At the HSE06@PBE level, rhombohedral InAlO3 (No. 167) shows a computed Eg (direct) of 3.701 eV.
At the r2SCAN level, orthorhombic indium monobromide (No. 63) (under 1.5 GPa pressure) shows a computed band gap of 0.90 eV. In experiments on InBr (Cmcm) at ambient pressure, the band gap is 2.13 eV (single crystal, 2 K, wavelength-modulated absorption).
At the PBE level, rhombohedral LaLuAl2O6 (No. 155) (+1.2% (0001) biaxial strain) shows a hole effective mass (harmonic mean over directions) of 0.933 m0, a strain energy per atom of 3.962 meV atom⁻¹ and a direction-averaged in-plane stress σip (positive for tension) of 5.186 GPa.
At the vdW-DF-cx level, 1T-titanium(IV) selenide shows a volume of 21.6 A^3/atom. Experiment gives it a volume of 21.80 Å³/atom (diffraction).
According to rVV10, trigonal NbZr2Mo3N6 (No. 156) (remark: doubtful) has a maximum local spin moment of 0.593 Bohr magnetons.
At the WC level, cubic perovskite barium metatitanate shows a computed Eg (direct) of 1.857 eV. Experiment gives it a band gap of 3.41 eV (thermal gap from high-temperature equilibrium conductivity (above 600 C), conductivity minimum vs PO2).
At the PBE+U level, Cd2Cr2O5 (Ima2) shows a ΔEf of -1.73 eV/atom.
At the PBE level, hexagonal TiMo3S8 (No. 187) shows a N(E) within ~0.4 eV of EF of 0.116 states/eV per atom.